| Compound | Space group | System | Theory | Remark | Result | experimental value |
|---|---|---|---|---|---|---|
| tetragonal NiCuSrAs2 | I-4m2, tetragonal | (100) face, 6.2 Å film | MACE-MPA-0 (machine-learned potential) | - | surface energy 0.83 J/m² | - |
| monoclinic VAlSe2Te2 | Pm, monoclinic | two-dimensional crystal, 2 layers | LDA | doubtful | work function 5.41 eV | - |
| wurtzite zinc telluride | - | - | AM05 | doubtful: it includes the strain energy of another functional's geometry | formation energy -0.39 eV per atom | ZnTe (F-43m): formation enthalpy = -119.2 kJ/mol, or -0.6177 eV/atom (experimental value from handbooks) |
| rock-salt zirconium carbide | Fm-3m, cubic | Zr_i^{0} center, 32-atom cell, C-rich | GGA-PBEsol | - | formation energy 11.12 eV | - |
| orthorhombic SnSi2C3 | Imm2, orthorhombic | C_Si^{0} center, 30-atom cell, from the pure elements | MS2 | doubtful: it includes the strain energy of another functional's geometry | formation energy 4.32 eV | - |
| trigonal MgGeN2 (magnesium germanium nitride) | P3m1, trigonal | (11-20) face, 4.8 Å film | HSE06@PBE | - | calculated smallest direct gap 2.020 eV | MgGeN2 (Pna21): band gap = 4.28 eV (film, optical transmittance) |
| orthorhombic Ni2GeSi | Pmn21, orthorhombic | (100) face, 5.1 Å film | GGA-PBE | - | mean distance to the nearest neighbour 2.287 Å; distance between the film's outermost nuclei 3.358 Å; shortest distance between two atoms 2.245 Å | - |
| orthorhombic NbTiB2 | Pmn21, orthorhombic | (100) face, 7.7 Å film | PET-MAD-S 1.6 (machine-learned potential) | - | surface energy 3.42 J/m² | - |
| tetragonal Mn2Ba2OSe2F2 | I4/mmm, tetragonal | - | GGA-PBEsol | - | net magnetic moment 1.07 μB per atom | - |
| trigonal AlGa2P2As | P3m1, trigonal | - | r²SCAN | - | calculated widest gap near the Fermi level 1.835 eV; calculated gap between filled and empty levels 1.835 eV | - |
| PtSSe | P3m1 | Bi substituting for Pt (next to 6 Se), 1 in 8 | r²SCAN | doubtful: the moment doesn't fit the electron count, so bands are partly filled on this k-mesh | net spin moment of the cell 0.573 μB; largest spin moment on one atom 0.046 μB | - |
| rhombohedral NbTaNa2S6 | R3, rhombohedral | - | GGA-PBEsol | - | hole mass (harmonic mean over directions) 0.781 m_e | - |
| Ta2CS | - | (11-20) slab, about 8 Å thick (on the ordered crystal's own axes), with B for the outermost C | GGA-PBEsol | - | mean distance to the nearest neighbour 2.239 Å; height between the outermost atoms 6.863 Å; distance from a replaced site to the nearest atom of the rest of the film 2.216 Å | - |
| FeOCl-type titanium nitride bromide | - | two-dimensional crystal, 2 layers | LDA | - | electron affinity 5.91 eV | - |
| tetragonal Na2KCsSe2 | P-4m2, tetragonal | - | HSE | - | calculated band gap 2.40 eV | - |
| trigonal ZnCd5SeTe5 | P3m1, trigonal | - | r²SCAN | - | lattice constant a 4.527 Å; lattice constant c 22.34 Å | - |
| rock-salt potassium chloride | Fm-3m, cubic | (001) face, 15.6 Å film | GGA-PBE | - | ionization potential 6.16 eV | KCl (Fm-3m): ionisation energy = 8.6 eV (slow-electron absorption) |
| rhombohedral Ge5Si3 | R3m, rhombohedral | Sb_Si center (site 1 of 3), 1 in 12 | GGA-PBEsol | - | lattice constant a 3.988 Å; lattice constant c 38.78 Å; mean distance from the doped site to its 4 nearest neighbours 2.625 Å; change in volume per atom 2.104 % | - |
| trigonal HgCd2S2Se | P3m1, trigonal | In_Hg center, 1 in 4 | r²SCAN | doubtful | substitution energy -0.49 eV | - |
| beta-cobalt | - | - | optB88-vdW | - | density of states within about 0.4 eV of the Fermi level 1.194 states/eV per atom; spin polarisation near the Fermi level -63.98 %; shear modulus (Hill average) 96.75 GPa; Young's modulus (Hill average) 251.6 GPa; elastic constant C11 286.4 GPa; elastic constant C12 171.3 GPa | Young's modulus = 199.7 GPa (β (fcc), 298 K), C11 = 225 GPa (298 K), C12 = 160 GPa (298 K); Co (P63/mmc): shear modulus = 76.532 GPa |
| FeCo3PtNi3 | Pmm2 | Ir substituting for Co (site 2 of 2), 16.7% Ir | LDA | - | density of states within about 0.4 eV of the Fermi level 1.329 states/eV per atom; spin polarisation near the Fermi level -29.21 %; net spin moment of the cell 17.2 μB; largest spin moment on one atom 2.589 μB | - |
| beta-silicon carbide | - | - | HSE06@PBE | - | calculated band gap 2.26 eV | band gap = 2.4 eV (cubic 3C zincblende) |
| orthorhombic PdW3Ge2Si3 | Fmm2, orthorhombic | - | PET-MAD-S 1.6 (machine-learned potential) | - | formation energy 0.06 eV per atom | - |
| Tl2As2SnS6 | P-3 | neutral S-on-Tl antisite, 33-atom cell | GGA-PBE | - | mean outward shift of the defect site's first shell of neighbours -0.054 Å; largest shift of a host atom 0.379 Å | - |
| perovskite potassium nickel trifluoride | - | O_F center, 16.7% O | GGA-PBE | not the ground state | mean distance from the doped site to its 2 nearest neighbours 1.771 Å; change in volume per atom -2.510 % | - |
| monoclinic Ga3InCu4O8 | P2/m, monoclinic | In_Ga^{0} center (site 2 of 3), 32-atom cell, from the pure elements | LDA | doubtful: it includes the strain energy of another functional's geometry | formation energy 1.35 eV | - |
| β-Ge3N4 | P63/m | (0001) surface, 4.6 Å film | HSE06@PBE | - | calculated band gap 1.54 eV | - |
| NbWMoS6 | Cm | - | PET-MAD-S 1.6 (machine-learned potential) | doubtful: it includes the strain energy of another functional's geometry | formation energy -1.05 eV per atom | - |
| tetragonal Bi2O2Te (bismuth oxytelluride) | I4/mmm, tetragonal | (101) face, 3.8 Å film | PBE+D3(BJ) | - | electron affinity 3.83 eV | - |
| orthorhombic MgSiO3 (magnesium metasilicate) | Ibam, orthorhombic | - | r2SCAN+D3(BJ)-ATM | - | formation energy -3.02 eV per atom | MgSiO3 (I): formation enthalpy = -3.2107 eV/atom (298.15 K, HF solution calorimetry) |
| scheelite zirconium germanate | - | - | SevenNet-l3i5 (machine-learned potential) | - | volume 10.8 Å³ per atom | volume = 10.41 Å³/atom (diffraction) |
| Sn3ZnO4 | Pmm2 | sheet, 2 layers | PBE+D3(BJ) | doubtful | ionization potential 4.64 eV | - |